DFT results

Formula	Symmetry	System	Functional	Remark	Result	experiment
Mn1 O3 Sb1	R3m	-1% biaxial strain in the (0001) plane	revTPSS	-	magnetization M 0.80 μ_B/atom	-
WB4	Immm	-	MACE-MPA-0 (machine-learned potential)	-	volume 8.6 A^3/atom	WB4 (P63/mmc): volume = 7.42 Å³/atom (diffraction)
Ga2 Ru1	Fddd	-	MACE-MPA-0 (machine-learned potential)	-	Voigt–Reuss–Hill shear modulus 79.82 GPa; Hill-averaged Young's modulus 205.8 GPa; Poisson's ratio (Voigt–Reuss–Hill average) 0.289; polycrystalline P-wave velocity 5.397 km s⁻¹; isotropic aggregate V_S 2.941 km s⁻¹; Debye temperature (elastic) 401.2 K	Debye temperature = 450 K (orthorhombic TiSi2 type, ceramic, from elastic constants, ultrasonic pulse echo)
anti-NiAs-type NbN	-	-	r²SCAN	-	density 8.332 g/cm3; average nearest-neighbor distance 2.210 angstrom; cell parameter a 2.969 angstrom; lattice constant c 5.581 angstrom; mean bond length between the Nb site and its 6 nearest neighbours 2.210 angstrom	a = 2.97, c = 5.55 Å (δ'); NbN (hexagonal): density = 8.43 g/cm³
BaSrHfTiO6	F-43m	-0.8% biaxial strain in the (001) plane	PET-MAD-S 1.6 (machine-learned potential)	-	energy relative to the unstrained structure 1.992 meV atom⁻¹; average in-plane normal stress (+ tensile, − compressive) -3.050 GPa	-
Ca2VGeO6	P4/mmm	-	CHGNet 0.3.0 (machine-learned potential)	-	elastic stiffness constant C44 78.44 GPa; Poisson's ratio (Voigt–Reuss–Hill average) 0.326; polycrystalline P-wave velocity 7.718 km s⁻¹; isotropic aggregate V_S 3.924 km s⁻¹; Debye temperature (elastic) 585.9 K	-
ferroelectric orthorhombic HfO₂	-	-	PBE	-	min. optical phonon freq. at Γ (imag. as negative) 116.3 1/cm; mean electronic dielectric constant ε_∞ 4.992; direction-averaged n(0) 2.234	HfO2 (phase not stated): electronic permittivity = 4 (from refractive index squared), refractive index = 1.95 (infrared)
Fe3Ni2	P4/mmm	+1.5% biaxial strain in the (100) plane	PBE	-	DOS near E_F (about ±0.2 eV) 0.705 states/eV per atom; spin polarisation near the Fermi level -44.43 %; largest local spin magnetic moment μ_spin 2.673 μB; average in-plane normal stress (+ tensile, − compressive) 5.614 GPa	unstrained Fe0.6Ni0.4 (alloy, Fm-3m): ordered moment = 2.44 μB (polycrystal, for Fe, 298 K, disordered, neutron scattering)
BaSnN2C2S2Cl2	Pm	-0.8% biaxial strain in the (001) plane	PBEsol	-	longest Sn–X distance (X = first-shell neighbor) 2.948 angstrom; strain perpendicular to the (001) plane 1.331 %	-
Bi2 Ge1 I2 Sb2	R3̄m	-2.4% biaxial strain in the (0001) plane	rev-vdW-DF2	doubtful: the gap is so narrow that the bands may be inverted	direction-averaged hole mass m_h (harmonic mean) 0.054 m₀	-
Be5 Hf1	P6/mmm	-	RPBE	-	DOS near E_F (about ±0.2 eV) 0.232 states/eV per atom	-
ZrTiO4	Pc	+1.5% uniaxial strain along [100]	PBEsol	-	volume 10.9 A^3/atom	-
ThTi2O6	C2/m	+3% uniaxial strain along [001], other dimensions held	r²SCAN	-	direction-averaged hole mass m_h (harmonic mean) 1.438 m₀; energy relative to the unstrained structure 9.495 meV atom⁻¹; tension-positive uniaxial stress 7.529 GPa	-
O1 Sr1	P6₃/mmc	-	PBE+D3(BJ)	-	calculated minimum vertical band gap 3.179 eV	O1 Sr1 (NaCl structure, Fm-3m): smallest direct gap = 5.79 eV (2 K, at X)
O6 Pb2 Sn1 Zr1	P4/mmm	on the lattice of Ba2ZrSnO6	TASK	-	calculated band-gap energy 3.51 eV	-
CsRb3I2Br2	I4/mmm	-	PBE	-	volume 50.6 A^3/atom	-